GGA-PBEsol predicts that β-Be3N2 ((0001) in-plane biaxial strain of +1.5%) has a directionally averaged hole effective mass (harmonic mean) of 0.777 mₑ, an energy difference ΔE with respect to the unstrained lattice of 4.921 meV/atom and a direction-averaged in-plane stress σip (positive for tension) of 8.067 GPa.

r²SCAN predicts that Pb2Ge3C [Cm, #8] (P = 8 GPa) has an atomic volume of 22 Å^3/atom.

EV93 predicts that Cd3Mg3Se4Te2 [P3m1, #156] has a calculated VBM–CBM gap of 1.3 eV.

MACE-MPA-0 (machine-learned potential) gives Hg3Zn3Se5Te [C2/m, #12] an atomic volume of 24 Å^3/atom.

GGA-PBEsol predicts that LiHSe [Pmc21, #26] has a one-third of the trace of the high-frequency dielectric tensor of 3.659 and a polarization-averaged long-wavelength refractive index of 1.913.

mBEEF gives Ni3FeY4 [I4/mmm, #139] a density of electronic states g(E) within roughly 0.4 eV on either side of the Fermi level of 0.695 states/eV per atom.

AM05 predicts that Ti2MgB6 [P6/mmm, #191] has a calculated VBM–CBM gap of 0.0 eV.

r²SCAN predicts that Ru2MoNb3 [P4/mmm, #123] (uniaxial strain ∥ [001]: -1.5%) has a mean lateral strain ε_lat of 0.445 %.

DFT-LDA gives Al4GeSb2Se [I-42m, #121] a directionally averaged hole effective mass (harmonic mean) of 0.201 mₑ.

HSE03 predicts that Ti6Y2N [P-3m1] (on the lattice of Ti6In2N) has a calculated VBM–CBM gap of 0.0 eV.

PET-OMAD-S (machine-learned potential) predicts that AgGe [P6/mmm, #191] has a ΔEf of 0.3 eV/atom.

r2SCAN+SOC predicts that C6H6Te6 [P21/c, #14] has an electron effective mass m* of 2.30 mₑ.

EAM (force field) predicts that Cu2AgCo9 [P-1, #2] (67% unlike-species pairs, P-1 ordering) has a polycrystalline transverse sound velocity of 2.360 km/s and a Debye temperature derived from elastic moduli of 346.7 K.

r²SCAN predicts that Hg2Cd2SSe3 [P3m1, #156] has a single-crystal elastic constant C44 of 11.90 GPa, a polycrystalline Poisson's ratio ν (Hill average) of 0.377, a longitudinal sound velocity vl (polycrystalline) of 3.301 km/s, a polycrystalline transverse sound velocity of 1.469 km/s and a Debye temperature derived from elastic moduli of 161.7 K.

HSE gives SrAuGe3 [I4mm] a ΔEf of -0.4 eV/atom.

PBEsol+SOC gives Ba2MnP2O8 [C2/m] a max. atomic spin moment ms of 4.452 μB and a maximum absolute local orbital moment of 0.001 μB.

r²SCAN gives TaNiSr2O6 [Fm-3m, #225] (spins antiparallel between neighbouring (111) planes) an atomic volume of 12 Å^3/atom.

DFT-LDA predicts that WHf3O8 [P-4m2, #115] has a density of electronic states g(E) within roughly 0.4 eV on either side of the Fermi level of 0.319 states/eV per atom.

GGA-PBEsol gives SrC6 [Pm-3m, #221] an atomic volume of 9 Å^3/atom.

SevenNet-l3i5 (machine-learned potential) gives Pb2TiCaO6 [F-43m, #216] a frequency of the lowest Γ-point optical mode (negative values denote imaginary frequencies) of -207.3 1/cm.

MACE-MPA-0 (machine-learned potential) predicts that CuGeO3 [R3c, #161] has an atomic volume of 10 Å^3/atom. Measurements on CuGeO3 (Pmma) find a volume of 11.98 Å³/atom (diffraction).

HSE12s gives a freestanding sheet of MgCl2 (isotropic in-plane strain of +1%) a calculated VBM–CBM gap of 7.6 eV.

DFT-LDA gives Pd3CoIr4Sr8 [R3m, #160] a net magnetization of 0.1 μ_B/atom.

HSE gives Ba2AgLiTe2F2 [P-4m2, #115] an atomic volume of 25 Å^3/atom.